K2ClBr (P4/mmm) | PET-MAD-S 1.6+D3(BJ) (machine-learned potential) | average volume per atom 33 Å³ per atom
Si2GeO6 (C2), biaxially strained by +3.6% in the (001) plane | DFT (PBEsol) | lattice parameter along the a axis 8.968 Å | b-axis length 5.099 Å | lattice parameter c 5.448 Å | volumetric mass density 2.997 g/cc | average nearest-neighbor distance 1.651 Å | shortest Ge–X distance (X in the first shell) 1.760 Å
Li5GeP3 (C2/c) | DFT (PBE) | ΔHf -0.5 eV per atom
SiSn (P63mc) | DFT (PBE) | total-energy difference E − E_P2/c -126.7 meV atom⁻¹
ReSSe (R3m) | DFT-LDA | ΔHf -0.3 eV per atom
HfSi2 (I4/mmm) | rev-vdW-DF2 | average volume per atom 16 Å³ per atom [experiment: HfSi2 (Cmcm): volume 16.23 Å³/atom (diffraction)]
MgCuNF (P3m1) | DFT (PBEsol) | density of electronic states g(E) within roughly 0.2 eV on either side of the Fermi level 1.171 states/eV per atom | average vF 1.211 10⁵ m/s
VTaO5 (Pm), 6 GPa | r2SCAN meta-GGA | hole eff. mass (directional harmonic avg.) 1.705 m_0
TiHfSrBaO6 (Pmmm) | r2SCAN meta-GGA | theoretical energy band gap 2.7 eV
GaAl4N5 (R3m) | DFT-LDA | ΔHf -1.7 eV per atom
As, free-standing 2D crystal, uniaxial ΔL/L0 = +2% along the in-plane direction orthogonal to a shortest lattice vector | revTPSS | hole eff. mass (directional harmonic avg.) 0.135 m_0 | elastic strain energy 0.602 meV atom⁻¹ | σ2D (uniaxial, tensile positive) 0.242 N/m
AgPb (Pm-3m) | DFT (PBE) (remark: without LO-TO splitting) | maximum zone-center phonon frequency (no LO-TO splitting) 72 1/cm
Bi2Rb (Fd-3m) | PET-OMat-S (machine-learned potential) | longitudinal sound velocity vl (polycrystalline) 2.571 km s⁻¹ | polycrystalline transverse sound velocity 1.345 km s⁻¹ | Debye temperature derived from elastic moduli 133.2 K [experiment: Debye temperature 127 K (single crystal, calorimetric, low-temperature specific heat)]
B4N3P (Cm), biaxially strained by -0.75% in the (001) plane | r2SCAN meta-GGA | electron band mass 0.43 m_0
Cd3ZnSSe3 (R3m) | rev-vdW-DF2 | ΔHf -0.6 eV per atom
AlGaP2 (P-4m2), (001) plane strained biaxially by +1%, remaining dimensions unchanged | DFT (PBE) | hole eff. mass (directional harmonic avg.) 0.271 m_0 | elastic strain energy 2.114 meV atom⁻¹ | average in-plane stress (tensile positive) 1.729 GPa
CoFeB2 (P21/m), (100) plane strained biaxially by -3%, remaining dimensions unchanged | DFT (PBEsol) | density of electronic states g(E) within roughly 0.2 eV on either side of the Fermi level 0.637 states/eV per atom | DOS spin polarization near EF -64.71 % | maximum atom-resolved spin moment 0.901 μ_B | elastic strain energy 33.66 meV atom⁻¹ | average in-plane stress (tensile positive) -25.30 GPa
AlBN2 (Pmm2), 2 GPa | GLLB-SC (remark: doubtful) | hole eff. mass (directional harmonic avg.) 1.163 m_0
theta-TaN (P-6m2) | optB86b-vdW | electronic DOS g(EF) 0.032 states/eV per atom | total-energy difference E − E_P-62m 0.92 meV atom⁻¹
In4Te2SeS (P3m1) | DFT-LDA (remark: doubtful: it includes the strain energy of another functional's geometry) | ΔHf -0.4 eV per atom
PtSnSe2S2, free-standing 2D crystal, both in-plane lattice constants changed by +3% | DFT (PBEsol) | elastic strain energy 20.11 meV atom⁻¹ | average in-plane stress σ2D (+ tensile, − compressive) 2.634 N/m
low kalsilite (AlKSiO4), biaxially strained by +1% in the (0001) plane | PET-OMat-S (machine-learned potential) | elastic strain energy 1.095 meV atom⁻¹ | average in-plane stress (tensile positive) 1.153 GPa
WSTe (P-6m2) | DFT-LDA (remark: doubtful: so small a gap may close between the k-points) | theoretical energy band gap 0.1 eV
moganite (SiO2), ε_[001] = +2%, uniaxial | DFT (PBEsol) | theoretical energy band gap 5.6 eV [experiment: unstrained SiO2 (quartz, P3121): band gap 9.0 eV (approximate)]
AlLuO3 (R3c) | MACE-MPA-0+D3(BJ) (machine-learned potential) (remark: doubtful) | ΔHf -3.6 eV per atom
Ti2VS2Se4 (C2/m), constrained to the VSn2S2Se4 lattice | PBE+D3(BJ) | average nearest-neighbor distance 2.468 Å | ⟨d⟩ from the Ti site to its 6 NNs 2.587 Å
Ga4InSb5 (R3m), biaxially strained by -1% in the (0001) plane | PET-OMat-S (machine-learned potential) | elastic strain energy 1.821 meV atom⁻¹ | average in-plane stress (tensile positive) -0.961 GPa
NiTaGeSi (Pmn21) | DFT (PBEsol) | average volume per atom 14 Å³ per atom
2H-SiC (P63mc), -3% uniaxial strain along [1-100] | MEAM (force field) | elastic strain energy 10.77 meV atom⁻¹ | uniaxial stress (tension positive) -10.97 GPa
ZrHf7C8 (C2/m), 2.5 GPa | PET-OMat-S (machine-learned potential) | average volume per atom 12 Å³ per atom
TiBi2PbO6 (R3), (0001) plane strained biaxially by +2%, remaining dimensions unchanged | LDA+U (remark: doubtful) | electron band mass 0.80 m_0
Al2GaInN4 (P-6m2), 8 GPa | DFT-LDA | electron band mass 0.20 m_0